formula & symmetry & system & experiment & method & result \\
\hline
SnCGeSi$_5$ & Pmm2, orthorhombic & - & - & PBEsol & near-Fermi-level density of states (DOS, window half-width ≈ 0.4 eV) 0.124 states/eV per atom; G$_H$ 52.04 GPa; Hill Young's modulus E$_H$ 130.8 GPa; maximum zone-centre phonon frequency ω$_{max}$ of the modelled cell 665.6 cm-1; alloy formation enthalpy from the Pmm2 parent compounds Sn$_2$GeSi$_5$ and C$_2$GeSi$_5$ 136.9 meV atom⁻¹; ν$_H$ 0.257 \\
NbW4Mo & P-1 & - & - & PBEsol & near-Fermi-level density of states (DOS, window half-width ≈ 0.4 eV) 0.430 states/eV per atom \\
Al$_3$N$_2$As & P3m1, trigonal & on the lattice of Ga3N2As & - & PBEsol & near-Fermi-level density of states (DOS, window half-width ≈ 0.4 eV) 0.196 states/eV per atom \\
Y$_4$RuCo & I422, tetragonal & - & - & HSE06 & near-Fermi-level density of states (DOS, window half-width ≈ 0.4 eV) 0.784 states/eV per atom \\
WGe$_5$C$_6$ & C222, orthorhombic & on the lattice of WSi5C6 & - & r2SCAN+SOC & near-Fermi-level density of states (DOS, window half-width ≈ 0.4 eV) 0.316 states/eV per atom \\
Hf2ZrN & C2 & - & - & HSE12s & near-Fermi-level density of states (DOS, window half-width ≈ 0.4 eV) 0.342 states/eV per atom; alloy formation enthalpy from the P6322 parent compounds Hf$_3$N and Zr$_3$N -0.815 meV atom⁻¹ \\
Mn$_3$Sn & P4mm, tetragonal & - & Mn3Sn (hexagonal, AB-stacked breathing kagome, P63/mmc): ordered moment = 3 μB (for Mn, neutron diffraction) & WC & near-Fermi-level density of states (DOS, window half-width ≈ 0.4 eV) 0.911 states/eV per atom; maximum site-projected spin moment 2.646 μ_B \\
ZrMoCN & P31m, trigonal & - & - & PBEsol & near-Fermi-level density of states (DOS, window half-width ≈ 0.4 eV) 0.462 states/eV per atom; G$_H$ 109.0 GPa; Hill Young's modulus E$_H$ 286.2 GPa; c$_{11}$ 369.6 GPa; c$_{12}$ 208.0 GPa; c$_{13}$ 163.8 GPa \\
Sr$_2$Mg$_2$PdPtSi$_4$ & C222, orthorhombic & - & - & PBEsol & near-Fermi-level density of states (DOS, window half-width ≈ 0.4 eV) 0.353 states/eV per atom; G$_H$ 53.89 GPa; Hill Young's modulus E$_H$ 133.9 GPa; maximum zone-centre phonon frequency ω$_{max}$ of the modelled cell 404.3 cm-1; alloy formation enthalpy from the I$\bar{4}$m2 parent compounds SrMgPdSi$_2$ and SrMgPtSi$_2$ -0.983 meV atom⁻¹; ν$_H$ 0.243 \\
La4Ni3O8 & I4/mmm & - & - & PBEsol & near-Fermi-level density of states (DOS, window half-width ≈ 0.4 eV) 0.301 states/eV per atom; maximum site-projected spin moment 0.438 μ_B \\
Sc2ZrTiAg8 & I4/mmm & - & - & rMS-RPBEl & near-Fermi-level density of states (DOS, window half-width ≈ 0.4 eV) 0.382 states/eV per atom; spin polarization around the Fermi energy 11.14 %; maximum site-projected spin moment 0.975 μ_B \\
MoNi$_3$Al$_2$ & P4/mmm, tetragonal & - & - & PBEsol & near-Fermi-level density of states (DOS, window half-width ≈ 0.4 eV) 0.672 states/eV per atom \\